crystal	symmetry	method	V/N [Å^3/atom]	experiment
C₁₈H₈N₄O₂	C2/m, monoclinic	rVV10	9.6	volume 10.04 Å³/atom (296 K, diffraction)